lautite (CuAsS) (Pnma) by the RPA on formation and cohesion (on r²SCAN's orbitals) -> cohesive energy in the random-phase approximation 3.17 eV per atom, formation energy from exact exchange plus RPA correlation (EXX+RPA) -0.24 eV per atom; vs experiment: formation enthalpy -64.11 kJ/mol (298 K, EMF with Cu+ solid electrolyte)
InF3(01-12) surface (R-3c) by r²SCAN (remark: may be polar) -> surface energy γ 1.58 J/m^2
Sc2GaAs (Cmcm) by r²SCAN -> G 52.9 GPa, tensile modulus 131 GPa
Ti2Mn4Al3 (I4/mmm) by r²SCAN -> volume per atom 14.7 Å³/atom
Mn3Ir (P63/mmc), (10-13) surface by r²SCAN -> work function Φ 4.19 eV
ordered ZnTe0.2Se0.8 (I-4m2) by r²SCAN -> bulk modulus K 62 GPa
ordered Hf0.5Ti0.5O2 (Cmmm) by r²SCAN -> volume per atom 11.5 Å³/atom
Cu2Mg(PO4)2 (P1) by derived from the RPA on the spins' coupling (on r²SCAN+U's orbitals) -> ΔE_RPA = E(FM) − E(lowest antiparallel order) 2.4 meV per magnetic atom
permingeatite (Cu3SbSe4) by the RPA on the volume (on r²SCAN's orbitals) -> V_RPA 22.43 Å³/atom; vs experiment: volume 22.59 Å³/atom (diffraction)
CoGa4Al (I4/mcm) by r²SCAN -> D_calc 6.58 g/cc, energy relative to competing phases 36 meV per atom, atomization energy per atom 3.42 eV per atom, density of states at the Fermi level 0.38 per eV per atom
CaIn2P2 (P63/mmc) by HSE06 -> computed lowest direct bandgap 1.34 eV, bandgap calculated with spin–orbit coupling (SOC) 1.16 eV
Mn5B3 (I4/mcm) by r²SCAN -> magnetovolume expansion 7.43 %, Σ_M 1.50 %
CaMg2P2 (P-3m1) by r²SCAN+rVV10 -> D_calc 2.34 g/cc, energy relative to competing phases -113 meV per atom, atomization energy per atom 3.73 eV per atom
orthorhombic LaGaO3 (Pnma) by HSE06 -> computed lowest direct bandgap 5.51 eV; vs experiment: band gap 4.4 eV
MgOsO4 (Cmmm) by r²SCAN -> bulk modulus K 168 GPa
Zr2MoO6(01-1) surface (C2/m) by r²SCAN -> work function Φ 4.63 eV
CH4 (I-43m) by evGW0 from r²SCAN -> smallest direct gap from eigenvalue self-consistent GW0 13.01 eV
Ag3ZrTe4 (P-43m) by r²SCAN+rVV10 -> volume per atom 31.7 Å³/atom
Dy3Ir7B2 (R-3m) by r²SCAN (remark: 4f moments left out) -> net spin moment 0.00 μB per atom
Mo2CoB2(112) surface (Immm), spin polarization neglected by r²SCAN -> surface energy γ 3.18 J/m^2
Mg3MoN4 (I-42m) by AFQMC on cohesion (against r²SCAN) -> ΔE_coh (AFQMC − DFT) -0.01 eV per atom
ordered In0.5GaAl0.5O3 (P-1) by r²SCAN -> volume per atom 11.0 Å³/atom
Sc2Fe3Ga4 (Fmmm) by r²SCAN -> volume per atom 15.4 Å³/atom
HgZn2Te2Se (Cmc21) by r²SCAN+rVV10 -> D_calc 6.53 g/cc, energy relative to competing phases 47 meV per atom, atomization energy per atom 2.41 eV per atom